[DFT-r2SCAN] BaCaCdSb2 (Cmc21), +3% axial strain along [100] at fixed cross-section: strain-induced change in total energy = 7.328 meV/atom, axial stress under uniaxial loading (tensile positive) = 2.330 GPa
[SevenNet-0 (machine-learned potential)] TaCoGe2 (P4/nmm): second-order elastic constant C44 = 71.30 GPa, Voigt-Reuss-Hill Poisson ratio ν_VRH = 0.371, speed of sound (longitudinal, polycrystalline) = 4.918 km s⁻¹, polycrystalline shear wave velocity = 2.230 km s⁻¹, Debye temperature from elastic wave velocities = 304.4 K
[r2SCAN+rVV10] Bi2Sb2Te3 (R-3m): G_H = 20.00 GPa, aggregate Young's modulus Y (VRH) = 50.55 GPa, second-order elastic constant C11 = 76.13 GPa, second-order elastic constant C12 = 24.42 GPa, second-order elastic constant C13 = 25.17 GPa, second-order elastic constant C33 = 37.83 GPa
[DFT-HSE06] LaPS (Pnma), +1.5% [100] uniaxial strain: computed minimum direct band gap = 1.312 eV, strain-induced change in total energy = 1.967 meV/atom, axial stress under uniaxial loading (tensile positive) = 1.860 GPa
[DFT (LDA)] Ti2MoGe6 (C222), -0.5% biaxial strain in the (001) plane: V/N = 14.7 Å³ per atom
[PET-OMat-S (machine-learned potential)] Hf5AlC2 (P-6m2) (remark: without LO-TO splitting): highest-frequency Γ mode without LO–TO splitting = 573 cm-1
[PBEsol+DMFT] Ti3MoAl2 (P4/mmm), external pressure of 8 GPa: computed band gap = 0.00 eV
[DFT-PBEsol] V5MnFe4 (P4/mmm), -1.5% biaxial strain in the (001) plane: magnetization M = 0.28 μB per atom
[DFT-PBEsol] TaW7 (C2/m): incompressibility = 309 GPa
[TPSS] SrHg5P4 (P-3m1): electronic DOS in a window of about ±0.2 eV centered on the Fermi energy = 0.247 states/eV per atom
[mTASK] ScNbRuIn (P4mm): computed band gap = 0.00 eV
[HLE17] 1:2 ordered perovskite Ba3MgTa2O9, external pressure of 9 GPa: computed minimum direct band gap = 3.879 eV
[HSE12s] Mn3Sn (P63/mmc), external pressure of 2 GPa: computed band gap = 0.00 eV
[PBE0-1/3] C36H30Se6 (P-1): computed minimum direct band gap = 2.895 eV
[LAK] Na2InGaTe4 (Amm2) (remark: doubtful): hole effective mass (harmonic mean over directions) = 1.123 m_0
[SevenNet-0+D3(BJ) (machine-learned potential)] Si3CO8 (C2): G_H = 19.00 GPa, aggregate Young's modulus Y (VRH) = 51.01 GPa, Voigt-Reuss-Hill Poisson ratio ν_VRH = 0.343, speed of sound (longitudinal, polycrystalline) = 6.032 km s⁻¹, polycrystalline shear wave velocity = 2.952 km s⁻¹, Debye temperature from elastic wave velocities = 407.3 K
[DFT (LDA)] Sn3Si2GeN8 (Cm): computed minimum direct band gap = 1.423 eV
[PBEsol+D3(BJ)] Sn2GeSe6, 2D sheet, isotropic in-plane strain of +1%: strain-induced change in total energy = 2.103 meV/atom, mean in-plane stress (σ_xx + σ_yy)/2 (negative in compression) = 0.875 N/m
[rVV10] TaZrSTe3 (P3m1): computed band gap = 0.00 eV
[TM] Cd3Zn3SSe5 (Cm) (remark: doubtful: it includes the strain energy of another functional's geometry): heat of formation = -0.56 eV atom⁻¹
[DFT-HSE06] Co (P4132), -2.4% biaxial strain in the (001) plane: electronic DOS in a window of about ±0.4 eV centered on the Fermi energy = 0.312 states/eV per atom, spin polarization P close to the Fermi level = -38.85 %, highest spin moment of any atom = 2.041 μ_B; vs measured: unstrained Co (P63/mmc): ordered moment = 1.71 μB (powder, for Co)
[DFT-r2SCAN] V2CrMn (P4/mmm): a-axis length = 4.066 Å, cell parameter along the c axis = 2.872 Å, crystallographic density D_x = 7.303 g cm⁻³, mean NN distance = 2.489 Å
[DFT-r2SCAN] Nb3Mo2Ru (Cmmm), (001) biaxial strain, ε = -1.5%: V/N = 16.1 Å³ per atom
[DFT-PBEsol] Sr2Zn3Ga4Si (P-4m2), (001) biaxial strain, ε = -0.8%: computed band gap = 0.00 eV